First-principles data

Calculations on W2S3Se in P3m1 with r2SCAN yield a theoretical E$_g$ of 0.94 eV. Calculations on Si3C2Ge in P3m1 (at 1 GPa) with LDA yield an electronic density of states near the Fermi level (within about 0.4 eV) of 0.243 states/eV per atom. With MACE-MPA-0 (machine-learned potential), we obtain for KScZr2O6 in P4/mmm (remark: without LO-TO splitting) a highest phonon wavenumber at q = 0 (without LO–TO splitting) of 827 1/cm. Calculations on BaCaMg$_4$P$_4$ in P2/m (+3% equibiaxial strain in (100)) with r2SCAN yield an average electron effective mass of 0.38 mₑ. Calculations on RhCu in Pmma with revTPSS yield a net magnetization of 0.42 μ_B/atom. Calculations on 3R-MoS$_2$ (+1.6% [11$\bar{2}$0] uniaxial strain) with r²SCAN+rVV10 yield an average volume per atom of 18.2 Å³ per atom. As measured, unstrained MoS2 (R3m) has a volume of 17.61 Å³/atom (diffraction). Calculations on SbNi2AlO6 in R3 (+1% biaxial strain in the (0001) plane) with PBE yield a (0001) out-of-plane strain of -0.855 %. With PBEsol, we obtain for In$_2$GaSc$_3$N$_6$ in Cm a ⟨d$_{NN}$⟩ (Sc site, 4-fold coordination) of 2.089 Å. Calculations on Zr$_2$Au$_2$In in P4/mbm (constrained to the Zr$_2$Ni$_2$In lattice) with PBE yield an electronic density of states near the Fermi level (within about 0.2 eV) of 0.519 states/eV per atom. Calculations on Al$_3$InP$_4$ in P$\bar{4}$3m (+1% equibiaxial strain in (001)) with GFN1-xTB (tight binding) yield a minimum optical phonon frequency ω$_{min}$ at the Γ point (imaginary modes negative) of 80.19 1/cm. Calculations on WVSe$_3$Te in P3m1 with PBEsol yield a theoretical E$_g$ of 0.00 eV. With PBE, we obtain for NaLiTaNbO6 in R3 (remark: doubtful: the k-points may have missed a band edge, or a crossing of bands) a hole effective mass (harmonic mean over directions) of 2.708 mₑ. With optB86b-vdW, we obtain for Ni in Fm$\bar{3}$m an average volume per atom of 10.6 Å³ per atom. In the lab, it shows a volume of 10.94 Å³/atom (293 K, diffraction). With rigid-ion Morse (force field), we obtain for beta-quartz SiO$_2$ (-2.4% equibiaxial strain in (10$\bar{1}$0)) an average volume per atom of 13.5 Å³ per atom. When unstrained SiO2 (P6222) is measured, the volume is 13.23 Å³/atom (diffraction). Calculations on wurtzite ZnTe with PBE+D3(BJ) yield an average volume per atom of 28.2 Å³ per atom. Experiment gives ZnTe (P63mc) a volume of 27.59 Å³/atom (diffraction). With MACE-MPA-0 (machine-learned potential), we obtain for SnGeHfZrO$_6$ in R3m a Hill shear modulus of 41.14 GPa, a modulus of elasticity (Hill average) of 110.0 GPa, a single-crystal elastic constant C11 of 215.5 GPa, a single-crystal elastic constant C12 of 111.1 GPa, a single-crystal elastic constant C13 of 68.45 GPa and a single-crystal elastic constant C33 of 134.9 GPa. With PBE, we obtain for Li$_4$PbSe$_2$I$_2$ in P4/mmm (+1.2% [100] uniaxial strain) a minimum optical phonon frequency ω$_{min}$ at the Γ point (imaginary modes negative) of 10.07 1/cm. Calculations on Bi$_4$AsO$_4$Br in C2/m with SevenNet-l3i5 (machine-learned potential) yield a minimum optical phonon frequency ω$_{min}$ at the Γ point (imaginary modes negative) of 17.10 1/cm. Calculations on K$_3$Sb in P6$_3$/mmc (-1% equibiaxial strain in (0001)) with PBEsol yield an average volume per atom of 41.2 Å³ per atom. Experiment gives unstrained K3Sb (P63/mmc) a volume of 42.02 Å³/atom (diffraction). Calculations on Ba$_2$HfZrO$_6$ in P4/mmm (P = 6 GPa) with PBE0@PBE yield a theoretical E$_g$ of 5.95 eV. With PBEsol, we obtain for Al$_4$SbPAs$_2$ in Pm (+1.5% [001] uniaxial strain) a d$_{max}$ from As to its first coordination shell of 2.524 Å. With RPBE+D3, we obtain for alpha-GaN (+3% equibiaxial strain in (0001)) an average volume per atom of 12.6 Å³ per atom. Experiment gives unstrained GaN (P63mc) a volume of 11.52 Å³/atom (diffraction). Calculations on tetragonal PbTiO$_3$ (+0.8% equibiaxial strain in (001)) with revTPSS yield a theoretical E$_g$ of 1.63 eV. Calculations on NiCdO$_4$ in Imma (P = 9 GPa) with PBEsol yield a d$_{max}$ from Ni to its first coordination shell of 1.871 Å and a relative volume variation of -18.45 %.